Simulation summary

Task: estimate the r²SCAN result for tetragonal La$_{2}$Pt$_{2}$In in P4/mbm.
Answer: formation energy from the elements -1.2 eV per atom

Task: estimate the HSE06+D3 result for C5FeO5 in C2/c (at 6 GPa).
Answer: lattice parameter a 10.82 Å, b lattice parameter 6.213 Å, cell length c 8.478 Å, ρ$_{calc}$ 2.417 g/cm3, average nearest-neighbor distance 1.198 Å and shortest Fe nearest-neighbour distance 1.757 Å
When C5FeO5 (C2/c) is measured, a = 11.71, b = 6.8, c = 9.28 Å (X-ray diffraction, on the paper's own axes).

Q: What does LAK give for delta-AuSn in P6$_{3}$/mmc (under biaxial strain of -1% in the (0001) plane)?
A: The electronic density of states near the Fermi level (within about 0.2 eV) is 0.338 states/eV per atom, the mean Fermi velocity ⟨v$_{F}$⟩ is 11.81 10⁵ m/s, the ΔE vs. the undeformed cell is 1.342 meV per atom and the mean biaxial stress (tension positive) is -0.879 GPa.

Task: estimate the SevenNet-l3i5 (machine-learned potential) result for Ca2CdH6 in I4/mmm (remark: doubtful: it relaxed to a cell whose proportions differ from the given one's by over 8%).
Answer: isotropic shear modulus μ (Hill approximation) 20.34 GPa, Hill-averaged Young's modulus 52.28 GPa, elastic constant C$_{11}$ 100.0 GPa, elastic constant C$_{12}$ 16.34 GPa, elastic constant C$_{13}$ 33.49 GPa and elastic constant C$_{33}$ 36.68 GPa

Task: estimate the GGA-PBEsol result for BeCu3Te4 in P-43m (remark: without LO-TO splitting).
Answer: highest-frequency Γ mode without LO–TO splitting 464 cm⁻¹

Task: estimate the GGA-PBEsol result for CuAl2-type Cr$_{2}$B (under 1.5 GPa).
Answer: electronic density of states near the Fermi level (within about 0.2 eV) 0.857 states/eV per atom

Task: estimate the HSE result for Cu2HgSnTe4 in I-42m (+3% biaxial strain in the (100) plane, other dimensions held).
Answer: theoretical minimum direct band gap 0.162 eV

Task: estimate the LDA result for hexagonal BaFe$_{2}$Si in P6$_{3}$/mmc.
Answer: total magnetic moment per atom 0.3 μB per atom

Q: What does r²SCAN give for trigonal ordered CuCNTe$_{0.5}$Se$_{0.5}$ in P3m1?
A: The lattice parameter a is 4.184 Å, the cell length c is 22.77 Å, the ρ$_{calc}$ is 3.711 g/cm3 and the average nearest-neighbor distance is 1.540 Å.

Task: estimate the r²SCAN result for BaPd2 in P6/mmm.
Answer: elastic constant C$_{33}$ 74.82 GPa, elastic constant C$_{44}$ 17.92 GPa, Poisson's ratio (Voigt–Reuss–Hill average) 0.337, longitudinal acoustic velocity (polycrystalline average) 3.485 km/s, S-wave velocity of the polycrystalline material 1.726 km/s and Debye temperature from elastic wave velocities 194.8 K

Q: What does PET-OMat-S (machine-learned potential) give for rhombohedral ordered Sc$_{2}$SiTe$_{0.25}$Se$_{0.75}$ in R$\bar{3}$m?
A: The elastic constant C$_{44}$ is 57.74 GPa, the Poisson's ratio (Voigt–Reuss–Hill average) is 0.261, the longitudinal acoustic velocity (polycrystalline average) is 5.547 km/s, the S-wave velocity of the polycrystalline material is 3.155 km/s and the Debye temperature from elastic wave velocities is 376.6 K.

Q: What does GGA-PBEsol give for monoclinic Cd$_{5}$BeS$_{3}$Te$_{3}$ in Cm (under biaxial strain of -1.2% in the (001) plane)?
A: The hole effective mass (harmonic mean over directions) is 0.259 mₑ, the ΔE vs. the undeformed cell is 1.818 meV per atom and the mean biaxial stress (tension positive) is -0.843 GPa.

Q: What does PET-OMat-S (machine-learned potential) give for tetragonal Ba$_{2}$NiO$_{3}$F in P4/nmm?
A: The isotropic shear modulus μ (Hill approximation) is 36.57 GPa, the Hill-averaged Young's modulus is 94.67 GPa, the elastic constant C$_{11}$ is 135.9 GPa, the elastic constant C$_{12}$ is 59.52 GPa, the elastic constant C$_{13}$ is 49.28 GPa and the elastic constant C$_{33}$ is 109.3 GPa.

Q: What does r²SCAN give for tetragonal La$_{5}$Cd$_{2}$Sn in I4/mcm (ε$_{biax}$ = -3.6% in the (001) plane, all other strains zero)?
A: The electronic density of states near the Fermi level (within about 0.4 eV) is 1.145 states/eV per atom, the ΔE vs. the undeformed cell is 27.13 meV per atom and the mean biaxial stress (tension positive) is -4.000 GPa.

Task: estimate the rVV10 result for triclinic C$_{27}$H$_{20}$OSe$_{2}$ in P$\bar{1}$ (remark: doubtful).
Answer: m$_{e}$* 3.56 mₑ

Q: What does r²SCAN give for Sc2Ti2Ni7Pd5 in I-42m (+1.5% biaxial strain in the (001) plane)?
A: The lattice parameter a is 5.395 Å, the cell length c is 14.88 Å, the ρ$_{calc}$ is 8.652 g/cm3, the average nearest-neighbor distance is 2.626 Å, the shortest Ni nearest-neighbour distance is 2.602 Å and the longest Ni–X distance (X = first-shell neighbor) is 2.743 Å.